BaAl₂HfO₆ (I4̄2m, no. 121) by HSE06@PBE → calculated E_g 5.14 eV
zinc-blende aluminium arsenide, biaxial ε_∥ = -1%, (111) plane by DFT-PBE → calculated E_g 1.43 eV [measured: unstrained AlAs (F-43m): band gap 2.16 eV (298 K)]
TiZrN₂ (P4/mmm, no. 123) by revTPSS → calculated E_g 0.00 eV
Ru₄Pt (P3̄m1, no. 164), biaxial ε_∥ = -3%, (0001) plane by DFT-PBE → calculated E_g 0.00 eV
Hf₃S₂Se₃Te (P3m1, no. 156), under biaxial strain of +2.4% in the (0001) plane, other dimensions fixed by rev-vdW-DF2 → calculated E_g 0.00 eV
cubic yttrium oxide fluoride (F4̄3m, no. 216) by DFT (LDA) → calculated E_g 5.62 eV [measured: YOF (R-3m): band gap 7.2 eV (powder)]
Sb4STe5 (Pm), +1.5% uniaxial strain along [001] by PBE0 → calculated E_g 1.00 eV
NbRu₃O₈ (R3̄, no. 148), [11̄00] axis strained uniaxially by -1.2% by DFT-PBEsol → calculated E_g 0.00 eV
PbFBr (P4/nmm, no. 129), fixed PbFCl cell by HSE06@PBE → calculated E_g 3.40 eV
AlB₇N₈ (Imm2, no. 44) by PBE+D3(BJ) → calculated E_g 2.58 eV
SrNi2As2 (I4/mmm), +3% biaxial strain in the (001) plane, other dimensions held by DFT (LDA) → calculated E_g 0.00 eV [measured: unstrained SrNi2As2 (I4/mmm): band gap 0 eV (a metal, no gap)]
Cd₂Zn₂SeSTe₂ (P3m1, no. 156), fixed Hg₂Zn₂SeSTe₂ cell by DFT-HSE06 → calculated E_g 1.61 eV
Zn₂Sc₂S₅ (P3̄m1, no. 164) by DFT-HSE06 → calculated E_g 2.07 eV
WMoS4 (P-6m2) by GW (G₀W₀@LDA) → calculated E_g 1.28 eV [measured: WMoS4 (alloy, P63/mmc): band gap 1.4 eV (photoluminescence at ambient conditions)]
Ga5P2As3 (I-4m2), -2.4% biaxial strain in the (001) plane, other dimensions held by DFT-PBE → calculated E_g 0.87 eV [measured: unstrained GaAs0.6P0.4 (alloy, F-43m): band gap 1.91 eV (300 K)]
infinite-layer CaCuO₂, under biaxial strain of +3.6% in the (001) plane, other dimensions fixed by DFT-PBE → calculated E_g 0.00 eV [measured: unstrained CaCuO2 (P4/mmm): band gap 1.5 eV]